| Compound | Symmetry | Case | Theory | Remark | Result | expt. |
|---|---|---|---|---|---|---|
| As4Te5 | P21/m | at 2 GPa | HSE06+D3 | - | mean atomic volume 29.7 Å3/atom | - |
| iron(III) iodide | R-3 | - | r²SCAN+SOC | - | net magnetic moment μ 1.24 μB per atom | - |
| RhBaSbO6 | P-31c | - | MACE-MPA-0 (machine-learned potential) | - | lowest optical phonon frequency at Γ (imaginary shown as negative) 46.95 cm⁻¹ | - |
| D03 trimanganese silicide | - | - | MVS | - | density of states within about 0.2 eV of the Fermi energy 0.674 states/eV per atom; mean carrier speed at the Fermi energy 1.833 10⁵ m/s; spin polarization P close to the Fermi level 53.74 %; maximum atom-resolved spin moment 2.604 μ_B | ordered moment = 1.72 μB (DO3, for Mn, B site) |
| Al3Y2LaO9 | Cm | - | DFT-PBEsol | doubtful | CBM effective mass 1.10 m_0 | - |
| PbNbO3 | Pm-3m | - | DFT-r2SCAN | - | crystal density 8.648 g cm⁻³; average nearest-neighbour interatomic distance 2.197 Å; unit cell dimension a 4.058 Å; average nearest-neighbor distance at the 6-coordinate Nb site 2.029 Å | - |
| Ni2Pt2Co3Fe3 | P4mm | - | MACE-MPA-0 (machine-learned potential) | - | lowest optical phonon frequency at Γ (imaginary shown as negative) 62.51 cm⁻¹ | - |
| Hf3Si5Ge | C2 | - | DFT-r2SCAN | - | theoretical energy gap 0.00 eV | - |
| C18H12Br4 | P-1 | - | rVV10 | doubtful | m_h* (harmonic average over directions) 0.487 m_0 | - |
| Pb2BaNa2Te4 | C2/m | - | PET-OMat-S (machine-learned potential) | without LO-TO splitting | highest-frequency Γ mode without LO–TO splitting 167 cm⁻¹ | - |
| barium zincate | P3_121 | - | DFT (LDA) | - | theoretical energy gap 2.29 eV | - |
| hexagonal lithium antimonide | P6_3/mmc | - | PBE0@PBE | - | theoretical smallest valence-to-conduction band gap at the same k-point 3.118 eV | Li3Sb (Fm-3m): smallest direct gap = 3.1 eV (film, optical) |